When orthorhombic ordered Ba0.5Sr0.5O2 in Pmmm, no. 47 is calculated with hybrid DFT (HSE06), the volume is 16.9 Å³ per atom.
When lithium substituting for zinc in hexagonal SrAu3Zn2 in P6/mmm, no. 191 (16.7% Li) is calculated with DFT (r2SCAN), the density of states within about 0.4 eV of the Fermi level is 0.373 states/eV per atom.
We ran DD-r²SCANH on a neutral potassium-site vacancy in orthorhombic CsKAgSb in Ama2, no. 40 (32-atom cell) and found that its calculated widest gap near the Fermi level is 1.447 eV and its largest spin moment on one atom is 0.212 μB.
We ran BEEF-vdW on orthorhombic Zr2Pd2Au(001) in Cmcm, no. 63 (9.7 Å film) and found that its work function is 4.18 eV.
When orthorhombic Ti3Ru in Immm, no. 71 is calculated with hybrid DFT (HSE06), the density of states within about 0.2 eV of the Fermi level is 0.761 states/eV per atom and the mean Fermi velocity is 3.209 10⁵ m/s.
When hafnium substituting for niobium (next to 2 C and 4 N) in tetragonal TiNb3C2N2 in I4/mmm, no. 139 (1 in 12) is calculated with DFT (r2SCAN), the lattice constant a is 4.418 Å, the lattice constant c is 8.834 Å, the mean distance from the doped site to its 6 nearest neighbours is 2.227 Å and the change in volume per atom is 0.597 %.
When tetragonal BeAg2GeS4 in I-4, no. 82 is calculated with DFT (r2SCAN), the lattice constant a is 5.669 Å and the lattice constant c is 9.837 Å.
We ran PET-MAD-S 1.6 (machine-learned potential) on a neutral strontium-site vacancy (8-fold site) in tetragonal Sr2Ti2O5 in P4/mmm, no. 123 (36-atom cell, from the pure elements) and found that its defect formation energy is 3.28 eV.
When neutral antisite scandium on the lanthanum sublattice in cubic LaScAl2 in Fm-3m, no. 225 (64-atom cell, from the pure elements) is calculated with r²SCAN+SOC, the defect formation energy is -0.02 eV.
We ran PET-MAD-S 1.6 (machine-learned potential) on trigonal YPd2ZnGa2(11-20) in P-3m1, no. 164 (8.5 Å film) and found that its surface energy is 1.38 J/m².
We ran hybrid DFT (HSE06) on tellurium substituting for phosphorus in orthorhombic B2NP in Pmc2_1, no. 26 (1 in 16) and found that its calculated widest gap near the Fermi level is 1.521 eV and its calculated gap between filled and empty levels is 0.000 eV.
We ran AM05 on the neutral copper interstitial in tetragonal AgIn5S4Se4 in P-42m, no. 111 (28-atom cell, from the pure elements) (remark: doubtful: it includes the strain energy of another functional's geometry) and found that its defect formation energy is 0.36 eV.
We ran DFT (r2SCAN) on a neutral sulfur-site vacancy (site 1 of 3) in a sheet of Bi5SbS3Te6 (30-atom cell) (remark: doubtful: the cells may differ in a second way, such as a distortion that only some of them made, so their differences needn't come from the stated change) and found that its calculated widest gap near the Fermi level is 0.900 eV and its calculated gap between filled and empty levels is 0.900 eV.
We ran DFT (r2SCAN) on neutral antisite silver on the gold sublattice (next to 6 Ag and 7 Au) in rhombohedral PtAu8Ag6 in R-3, no. 148 (30-atom cell) and found that its mean outward shift of the defect site's first shell of neighbours is -0.006 Å and its largest shift of a host atom is 0.022 Å.
When beta-MoGe2 in I4/mmm is calculated with DFT (r2SCAN), the density of states within about 0.4 eV of the Fermi level is 0.200 states/eV per atom.
We ran DFT (r2SCAN) on monoclinic SrMg5Se6 in C2/m, no. 12 and found that its calculated band gap is 2.84 eV.
We ran DFT (r2SCAN) on a neutral Pd-on-Ga antisite in MgPdGa in I4mm (27-atom cell, from the pure elements) and found that its defect formation energy is -0.30 eV.
We ran DFT-PBEsol on a neutral gallium-site vacancy in tetragonal LaIr2Ga2 in I4/mmm, no. 139 (25-atom cell, from the pure elements) and found that its defect formation energy is 2.89 eV.
When a neutral zinc-site vacancy (site 3 of 3) in tetragonal La2Zn4Ga3Sn in P-4m2, no. 115 (30-atom cell, from the pure elements) is calculated with SevenNet-0 (machine-learned potential), the defect formation energy is 0.32 eV.
When rock salt yttrium monoselenide is calculated with PET-OMAD-S (machine-learned potential), the volume is 23.0 Å³ per atom. As measured, it has a volume of 23.19 Å³/atom (diffraction).
We ran PBEsol+SOC on trigonal BaIrSbO6 in P312, no. 149 and found that its net moment is 0.17 μB per atom.
We ran DFT-PBEsol on a neutral Ga vacancy (site 2 of 2) in Sc3Ga3Al2N8 in Cmm2 (32-atom cell, from the pure elements) (remark: doubtful: the cell isn't fully relaxed) and found that its defect formation energy is 7.37 eV.
When tetragonal Ca4Al5NiO13 in P-42c, no. 112 (middle pair) is calculated with hybrid DFT (HSE06), the calculated widest gap near the Fermi level is 3.595 eV, the calculated gap between filled and empty levels is 3.595 eV, the net spin moment of the cell is 6 μB and the largest spin moment on one atom is 2.089 μB.
We ran DFT-PBEsol on BeZn4S5 in R3m and found that its energy of formation is -0.86 eV per atom.
We ran DFT-PBEsol on As substituting for P (8-fold site) in MgY2Rh4P3 in C222 (1 in 9) (remark: doubtful: it relaxed to a cell whose proportions differ from the given one's by over 8%) and found that its density of states within about 0.4 eV of the Fermi level is 0.448 states/eV per atom.
We ran optPBE-vdW on tetragonal RbLi2F3(100) in I4/mmm, no. 139 (3.9 Å film) and found that its electron affinity is 1.74 eV.
We ran DFT (LDA) on monoclinic Hf2Zr2CoRuSi4 in Cm, no. 8 (remark: doubtful: it includes the strain energy of another functional's geometry) and found that its energy of formation is -0.94 eV per atom.
We ran rVV10 on arsenic substituting for selenium (next to 1 Bi and 5 Sb) in triclinic Bi2Sb4Se3Te6 in P1, no. 1 (1 in 6) and found that its substitution energy is 1.15 eV.
We ran r²SCAN+D3(BJ)+SOC on tetragonal Hf2NbAg in P4/mmm, no. 123 and found that its density of states within about 0.2 eV of the Fermi level is 0.957 states/eV per atom and its mean Fermi velocity is 3.702 10⁵ m/s.
When tetragonal V7Ru(100) in I4/mmm, no. 139 (10.5 Å film) is calculated with HSE12, the calculated band gap is 0.00 eV.
We ran r²SCAN+SOC on monoclinic HgSn3SbAs in P2_1/m, no. 11 (remark: doubtful: it includes the strain energy of another functional's geometry) and found that its energy of formation is 0.05 eV per atom.
We ran HSE06+D3 on a sheet of WSTe in Pmma (3 layers) and found that its ionization potential is 5.16 eV.